- NiLa2Sb (space group Pnma): optB86b-vdW (remark: doubtful: it includes the strain energy of another functional's geometry) ΔH_f -0.8 eV atom⁻¹
- Ti2CrMo (space group P4/mmm): r2SCAN ΔH_f 0.0 eV atom⁻¹
- BaSb (space group P6_3/mmc): MACE-MPA-0 (machine-learned potential) ΔH_f -1.0 eV atom⁻¹
- TaZr5 (space group P-62m): PET-OMAD-S (machine-learned potential) ΔH_f 0.1 eV atom⁻¹
- ZnWO4 (space group I41/a): PBEsol ΔH_f -1.9 eV atom⁻¹; vs experiment: ZnWO4 (monoclinic, P2/c): formation enthalpy -1230.9 kJ/mol (298 K)
- ordered Mo0.5W0.5Cr5 (space group P-1): r2SCAN ΔH_f 0.3 eV atom⁻¹
- ordered GaTe0.5Se0.5 (space group P-6m2): rev-vdW-DF2 ΔH_f -0.4 eV atom⁻¹
- MnNi2Ga (space group P4/mmm): MACE-MPA-0 (machine-learned potential) ΔH_f -0.3 eV atom⁻¹; vs experiment: MnNi2Ga (Fm-3m): formation enthalpy -119.2 kJ/mol (298 K, direct reaction calorimetry)
- Ga3In3AsP5 (space group Pm): mBEEF (remark: doubtful: it includes the strain energy of another functional's geometry) ΔH_f -0.3 eV atom⁻¹
- PdRu3Zr2Si2Ge (space group Amm2): PBEsol ΔH_f -0.7 eV atom⁻¹
- Ba5Sr3Ca2Zn2 (space group I4mm), I4mm order with 47% unlike pairs: r²SCAN+SOC (remark: doubtful: it includes the strain energy of another functional's geometry) ΔH_f -0.1 eV atom⁻¹
- PbGe2SeTe2 (space group I4/mmm): LDA ΔH_f -0.2 eV atom⁻¹
- NiIrSi (space group P4/nmm): HSE06 (remark: doubtful: it includes the strain energy of another functional's geometry) ΔH_f -0.6 eV atom⁻¹
- Ni4EuSb2 (space group R-3m): HSE06 (remark: doubtful) ΔH_f -0.4 eV atom⁻¹
- SnY3C (space group Pm-3m): HSE06 ΔH_f -0.8 eV atom⁻¹
- Hf2ZrNi4Si4 (space group Immm): r2SCAN ΔH_f -0.9 eV atom⁻¹
- VTi3C2P2 (space group P-3m1): TM (remark: doubtful: it includes the strain energy of another functional's geometry) ΔH_f -1.0 eV atom⁻¹
- Ga5Hf3 (space group Pmmm): PBEsol ΔH_f -0.5 eV atom⁻¹
- TaAlN (space group P4/nmm): optB88-vdW (remark: doubtful: it includes the strain energy of another functional's geometry) ΔH_f -0.8 eV atom⁻¹
- AgPd6Pt (space group P4/mmm): PET-OMat-S (machine-learned potential) ΔH_f 0.0 eV atom⁻¹
- MgCdTe2 (space group Cm), Cm order with 54% unlike pairs: HSE06 ΔH_f -0.8 eV atom⁻¹
- CoB (space group I4_1/amd): HSE06 ΔH_f -0.1 eV atom⁻¹
- Ga5RuU (space group P4/mmm): PBEsol (remark: not the ground state) ΔH_f -0.3 eV atom⁻¹
- Al2CdGeO6 (space group P-3m1): RPA@r²SCAN ΔH_f -2.3 eV atom⁻¹